When LaAlO3 (Pm-3m) is measured, the volume is 11.08 Å³/atom (diffraction).
Q: What does PBEsol+D3 give for cubic LaAlO3 (Pm-3m)?
A: The average volume per atom is 11 Å3/atom.

Task: estimate the SevenNet-l3i5 (machine-learned potential) result for Sc2Te (No. 186).
Answer: average volume per atom 26 Å3/atom

Q: What does PET-OMat-S (machine-learned potential) give for NbCo7 (No. 225)?
A: The average volume per atom is 12 Å3/atom.

Task: estimate the vdW-DF2 result for ScRuAl5 (No. 123).
Answer: average volume per atom 18 Å3/atom

Q: What does SevenNet-0 (machine-learned potential) give for TaPd (P4/nmm)?
A: The average volume per atom is 17 Å3/atom.

Task: estimate the rSCAN result for LiNbRhGa (No. 216).
Answer: average volume per atom 14 Å3/atom

Q: What does HSE12 give for DyCuPb (No. 186) (remark: doubtful: the cell isn't fully relaxed)?
A: The average volume per atom is 23 Å3/atom.

Q: What does r²SCAN give for Ta3Ru (No. 223)?
A: The average volume per atom is 17 Å3/atom.

As measured, CaO (Fm-3m) has a volume of 13.94 Å³/atom (298 K, diffraction).
Task: estimate the GGA-PBEsol result for CaO.
Answer: average volume per atom 14 Å3/atom

Q: What does SOGGA11 give for Zr6MnSn2 (P-62m) (at 6 GPa)?
A: The average volume per atom is 21 Å3/atom.

Task: estimate the PET-OMat-S (machine-learned potential) result for Co5Al (No. 189) (-1% (0001) biaxial strain).
Answer: average volume per atom 11 Å3/atom

Measurements on unstrained Sr2VO4 (I4/mmm) find a volume of 13.22 Å³/atom (diffraction).
Task: estimate the r²SCAN result for layered perovskite Sr2VO4 (-0.75% (001) biaxial strain).
Answer: average volume per atom 13 Å3/atom

Q: What does PET-OMAD-S (machine-learned potential) give for MgLaNi (No. 12) (pressure: 2 GPa)?
A: The average volume per atom is 22 Å3/atom.

When Mn3WO6 (R-3) is measured, the volume is 11.96 Å³/atom (diffraction).
Q: What does r²SCAN give for Mn3WO6 (R-3) (remark: not the ground state)?
A: The average volume per atom is 12 Å3/atom.

Task: estimate the GGA-PBEsol result for WIn2OF5 (No. 107).
Answer: average volume per atom 18 Å3/atom

Q: What does r²SCAN+SOC give for Ti2BAs (Cmcm)?
A: The average volume per atom is 14 Å3/atom.

Q: What does GGA-PBEsol give for LaAg2Zn (No. 15)?
A: The average volume per atom is 21 Å3/atom.

Task: estimate the HISS result for TiTa5Ge3 (No. 146).
Answer: average volume per atom 18 Å3/atom

Task: estimate the GGA-PBEsol result for Li2HgSiSe4 (I-42m).
Answer: average volume per atom 24 Å3/atom

Measurements on unstrained WIr3 (P63/mmc) find a volume of 14.35 Å³/atom (diffraction).
Task: estimate the MACE-MPA-0 (machine-learned potential) result for D019 WIr3 (P63/mmc) (-0.8% biaxial strain in the (11-20) plane).
Answer: average volume per atom 15 Å3/atom

Task: estimate the DFT-LDA result for TiCoPtZn (No. 216) (remark: not the ground state).
Answer: average volume per atom 13 Å3/atom

Experimentally, As (R-3m) has a volume of 21.52 Å³/atom (299 K, diffraction).
Q: What does rev-vdW-DF2 give for As (No. 136) (remark: doubtful)?
A: The average volume per atom is 21 Å3/atom.

Q: What does r²SCAN give for Ta3CrAl2C2 (P3m1) (+2% biaxial strain in the (0001) plane)?
A: The average volume per atom is 14 Å3/atom.

Q: What does Stillinger-Weber (force field) give for Cd2HgTe3 (P3m1)?
A: The average volume per atom is 34 Å3/atom.

Q: What does HSEsol give for GaAl4BAs6 (P3m1)?
A: The average volume per atom is 21 Å3/atom.

Task: estimate the MS0 result for YAl2BN4 (P2/m).
Answer: average volume per atom 10 Å3/atom

Task: estimate the PET-OMat-S (machine-learned potential) result for GaSe2 (P1) (+2.4% uniaxial strain along [100]).
Answer: average volume per atom 28 Å3/atom

Q: What does SCAN+rVV10 give for ZrS2 (No. 186)?
A: The average volume per atom is 23 Å3/atom.

In the lab, Si (Fd-3m) shows a volume of 20.02 Å³/atom (diffraction).
Task: estimate the rev-vdW-DF2 result for Si-II.
Answer: average volume per atom 15 Å3/atom

Task: estimate the MACE-MPA-0 (machine-learned potential) result for Nd2MnIr4As3 (No. 115).
Answer: average volume per atom 18 Å3/atom

Q: What does GGA-PBEsol give for In4Sn3 (No. 166)?
A: The average volume per atom is 28 Å3/atom.

Q: What does r²SCAN give for Ca3OTe2 (No. 164)?
A: The average volume per atom is 25 Å3/atom.